Calculated properties

| Compound | Symmetry | System | Functional | Remark | Result | lab value |
|---|---|---|---|---|---|---|
| anticotunnite Mg2Si | - | (0 0 1) slab, 12.0 Å film | HISS | doubtful: it includes the strain energy of another functional's geometry | surface energy 0.8 J/m2 | - |
| Mg2GaPN4 | Pmn21 | - | PET-OMAD-S+D3(BJ) (machine-learned potential) | - | V/N 11 Å3/atom | - |
| La3Pd8Cu | Cm | neutral vacant Pd site (Va_Pd) (site 1 of 4), 36-atom cell, from the pure elements | DFT (r2SCAN) | - | ΔE_f 1.4 eV | - |
| Ba2Fe2OS2F2 | I4/mmm | - | hybrid DFT (HSE06) | - | N(E) within ~0.4 eV of E_F 0.000 states/eV per atom; maximum site-projected spin moment 3.518 Bohr magnetons | - |
| KNaCa2Br6 | R3 | - | DFT-PBEsol | - | Debye temperature (elastic) 166.7 K | - |
| La8AgCu2 | C2/m | - | HISS | - | computed bandgap 0.0 eV | - |
| PbSnSSe | Cm | neutral S-on-Pb antisite (site 1 of 2), 36-atom cell, from the pure elements | DFT (r2SCAN) | - | ΔE_f 2.0 eV | - |
| Ta2Mo3 | P4/mmm | (1 1 0) slab, 9.0 Å film | hybrid DFT (HSE06) | doubtful | N(E) within ~0.2 eV of E_F 0.548 states/eV per atom | - |
| LaNiAgSi2 | P4/nmm | (1 0 0) slab, 4.2 Å film | DFT (LDA) | doubtful | N(E) within ~0.2 eV of E_F 0.519 states/eV per atom | - |
| Nb6PtAg | Pm-3 | Au substitutional on Pt (Au_Pt), 1 in 4 | hybrid DFT (HSE06) | doubtful: it includes the strain energy of another functional's geometry | substitution energy 1.7 eV | - |
| Sr8Bi4OF2 | I4/mmm | Ge substituting for Bi (14-fold site), 1 in 8 | DFT (r2SCAN) | - | a 4.951 Å; length of lattice vector c 36.53 Å; average of the 14 shortest interatomic distances from the doping site 3.628 Å; volume change per atom -0.763 % | - |
| CdP2 | Pna21 | Al substitutional on Cd (Al_Cd), 1 in 8 | BEEF-vdW | - | computed widest DOS gap near the Fermi level E_F 1.280 eV; computed electronic gap between occupied and empty levels 0.000 eV | undoped CdP2 (P43212): band gap 2.02 eV (single crystal, 293 K) |
| InAl3Sb4 | Cm | (010) surface, 8.9 Å film | HSE12 | - | valence band maximum below the vacuum level 5.3 eV | - |
| CaMg14Hf | P-6m2 | neutral vacant Mg site (Va_Mg) (next to 12 Mg), 32-atom cell | DFT (r2SCAN) | - | N(E) within ~0.4 eV of E_F 0.528 states/eV per atom | - |
| ZrW2Mo3N6 | P312 | - | DFT-PBEsol | - | V/N 10 Å3/atom | - |
| rock-salt SnSe | Fm-3m | (1 1 0) slab, 10.5 Å film | HSE03 | - | computed bandgap 0.0 eV | bulk SnSe (orthorhombic Pnma layered): band gap 0.94 eV (powder, 300 K, diffuse reflectance) |